Q: What does RPBE give for GaHf3N2(0001) surface in No. 194 (slab: large)?
A: The RPBE adsorption energy of S is -3.49 eV.

Q: What does r2SCAN+rVV10 give for MgZn2Te3 in Cc?
A: The enthalpy of formation is -0.68 eV/atom.

Task: estimate the r²SCAN result for Y3SbO7 in No. 63.
Answer: magnetic moment 0.00 μ_B/atom

Task: estimate the G₀W₀@r2SCAN result for Th2S3-type Ti2O3 in Pnma (start: r²SCAN).
Answer: min. Eg^dir (G0W0, r2SCAN start) 0.70 eV and difference between the direct and fundamental band gaps (G0W0 from r2SCAN) 0.08 eV

Task: estimate the r²SCAN result for GdCuSb2 in No. 129.
Answer: cell volume per atom 23.1 Å³/atom

Task: estimate the r²SCAN result for Ho4Sb3 in No. 220.
Answer: enthalpy of formation -1.15 eV/atom

In experiments on ZrRh (phase not stated), the band gap is 0 eV (a metal, no gap).
Task: estimate the r²SCAN result for ZrRh in No. 63.
Answer: calculated band gap 0.00 eV

Q: What does r²SCAN give for Sc5Si4(1 1 1) surface in No. 92?
A: The E_surf is 1.53 J/m^2.

Task: estimate the a hydrogen-like model (on r2SCAN+rVV10's band mass) result for interstitial Cl in In4As3P in Pmm2 (remark: a hydrogen-like estimate).
Answer: donor ionization energy ΔED from the conduction band edge 0.00 eV and trap depth of the deepest defect level, relative to the nearest band edge 0.00 eV

Task: estimate the r²SCAN result for the (20-1) surface of Ba2Rh2Pb in C2/c.
Answer: E_surf 0.64 J/m^2

Q: What does RPBE give for Zr3SnN2(10-10) surface in No. 194 (remark: on (10−10), next to Zr)?
A: The E_ads(dissociated N2, adjacent fragments, RPBE) is -0.01 eV.

Q: What does r2SCAN+D4 give for Y3ZnC3 in No. 51?
A: The enthalpy of formation is -0.45 eV/atom.

Task: estimate the r2SCANh result for PbMg8Cd7O16 in No. 2.
Answer: calculated Eg (with SOC) 2.27 eV, mass density 6.60 g/cm³ and energy relative to competing phases 109 meV/atom

Q: What does HSE06 give for KTP-type RbSnO(AsO4)?
A: The calculated direct gap Eg^dir is 4.21 eV and the calculated Eg (with SOC) is 4.21 eV.

Task: estimate the r²SCAN result for Ti5Al2C3 MAX phase.
Answer: cell volume per atom 13.1 Å³/atom

In experiments on BiTaO4 (Pnna), the volume is 13.72 Å³/atom (diffraction).
Task: estimate the r²SCAN result for BiTaO4 in Pbcn.
Answer: cell volume per atom 14.2 Å³/atom

Q: What does r²SCAN give for ZnSnO2 in No. 12?
A: The enthalpy of formation is -1.39 eV/atom.

Q: What does HSE06+D3 give for CdAl4Sb4S in No. 82?
A: The calculated band gap is 1.84 eV.

Task: estimate the r2SCAN+rVV10 result for BaSrGdBiO6(0 0 1) surface in No. 4.
Answer: E_surf 1.17 J/m^2

Task: estimate the r2SCAN0 result for Y8OsSi7O28 in Cm.
Answer: mass density 4.48 g/cm³

Task: estimate the r²SCAN result for the Vac_Ca^{×} defect in CaPdCd in No. 62 (under calcium-rich conditions).
Answer: ΔEf 2.66 eV

In experiments on SrAl2O4 (P21), the volume is 13.71 Å³/atom (diffraction).
Q: What does r²SCAN give for hexagonal strontium aluminate in No. 182?
A: The cell volume per atom is 14.0 Å³/atom.

Task: estimate the HSEsol result for Mg8GaSn7As16 in I-4.
Answer: magnetic moment 0.00 μ_B/atom

Q: What does LDA give for alpha-divanadium carbide(2 2 1) surface?
A: The E_surf is 3.64 J/m^2.

Q: What does G₀W₀@r2SCAN (with r2SCAN's spin-orbit coupling added) give for ilmenite cadmium titanium oxide in No. 148?
A: The minimum vertical band gap from one-shot GW with spin-orbit coupling is 5.01 eV and the calculated direct QP gap minus fundamental QP gap (G_0W_0, SOC included) is 0.13 eV.

Task: estimate the r²SCAN result for Hf2CuAl3 in No. 166.
Answer: average formation energy E_f for a vacancy set 2.22 eV

Task: estimate the r²SCAN result for Gd3AlO6 in No. 36.
Answer: shear modulus G 65 GPa and E 170 GPa

Q: What does r²SCAN give for wurtzite-derived zinc titanium nitride(1 1 0) surface?
A: The E_surf is 1.67 J/m^2.

Task: estimate the r²SCAN result for Co23Rh24CdAs24 in No. 6 (remark: the magnetic order is undecided).
Answer: maximum local magnetic moment 1.24 Bohr magnetons, μ0M 0.21 T, magnitude of the spin polarization at the Fermi level 43 % and lowest energy among non-FM spin configurations, referenced to FM 3 meV per magnetic atom

In experiments on ZnSnSb2 (chalcopyrite, I-42d), the density is 5.752 g/cm³ (X-ray).
Q: What does r2SCAN+rVV10 give for chalcopyrite zinc tin antimonide (NSP calculation)?
A: The mass density is 5.72 g/cm³ and the cohesive energy (E_coh) is 2.77 eV/atom.

Q: What does r²SCAN give for LuPtP in No. 187?
A: The mass density is 12.22 g/cm³, the energy relative to competing phases is -23 meV/atom, the cohesive energy (E_coh) is 5.88 eV/atom and the N(EF) is 0.32 per eV per atom.

Task: estimate the r²SCAN result for Ta3S4(0001) surface in No. 164.
Answer: vacuum work function 5.27 eV